First-principles data

Ge4SeSTe2 (Pm), 1 + 1 superlattice
functional: r2SCAN+rVV10
volume: 26.3 Å³/atom

zinc(II) selenide (P42/mnm, #136)
functional: HSE
volume: 24.4 Å³/atom
measured: ZnSe (F-43m): volume 22.55 Å³/atom (diffraction)

PdRhAl4 (P4/nmm, #129), SL with (m, n) = (2, 2)
functional: MACE-MPA-0 (machine-learned potential)
volume: 17.1 Å³/atom

Ba6SnGeO2 (P4/mmm, #123), SL with (m, n) = (1, 1)
functional: SOGGA
volume: 30.2 Å³/atom

SnPbO2 (Pm, #6), SL with (m, n) = (1, 1)
functional: r2SCAN+rVV10
volume: 18.4 Å³/atom

ZrPdPtSi2 (I-4m2)
functional: r²SCAN
volume: 16.0 Å³/atom

Rb2MnBr2Cl2 (I4/mmm), 1 + 1 superlattice
functional: PET-OMat-S (machine-learned potential)
remark: not the ground state
volume: 32.4 Å³/atom

YLuLa6O2 (Pmma, #51), SL with (m, n) = (2, 2)
functional: r²SCAN
volume: 27.7 Å³/atom

Ti4SnSb (P-6m2), 1 + 1 superlattice
functional: r²SCAN
volume: 18.2 Å³/atom

NbCo2 (Fd-3m)
functional: PET-OMat-S (machine-learned potential)
volume: 12.6 Å³/atom
measured: volume 12.95 Å³/atom (diffraction)

Rh2CoPt3 (Cmmm, #65)
functional: GGA-PBEsol
volume: 13.9 Å³/atom

Sn2Ge2SSe3 (Pm, #6), SL with (m, n) = (2, 2)
functional: r2SCAN+rVV10
volume: 24.9 Å³/atom

ordered NbSe0.5S0.5 (Pmm2, #25), SL with (m, n) = (1, 1)
functional: GGA-PBEsol
volume: 16.3 Å³/atom

Ni3Au (C2/m)
functional: EAM (force field)
volume: 12.5 Å³/atom

lanthanum(III) sulfide (P21/m, #11)
functional: GGA-PBEsol
volume: 26.0 Å³/atom
measured: La2S3 (Pnma): volume 25.78 Å³/atom (diffraction)

Hg2BiSbAs2 (Pc), 2 + 2 superlattice
functional: PET-OMAD-S (machine-learned potential)
volume: 26.7 Å³/atom

HfNbCr4 (F-43m)
functional: HSE
volume: 14.0 Å³/atom

CuInSeS (P-4, #81), SL with (m, n) = (2, 2)
functional: SevenNet-0 (machine-learned potential)
volume: 23.5 Å³/atom

NiCo3Al2 (P4/mmm, #123)
functional: PET-OMat-S (machine-learned potential)
volume: 11.4 Å³/atom

Ti4NiPt (P4/mmm, #123), SL with (m, n) = (1, 1)
functional: PET-OMat-S (machine-learned potential)
volume: 15.4 Å³/atom

LiBSe2 (I-42d)
functional: DFT-LDA
volume: 16.9 Å³/atom

ordered HgSe0.5S0.5 (P-4m2, #115), SL with (m, n) = (1, 1)
functional: Stillinger-Weber (force field)
volume: 26.6 Å³/atom

SrCaAg2P2 (P-3m1, #164)
functional: r²SCAN
volume: 22.1 Å³/atom

chromium mononitride (Pnma, #62)
functional: r²SCAN
volume: 8.1 Å³/atom
measured: CrN (Fm-3m): volume 8.92 Å³/atom (diffraction)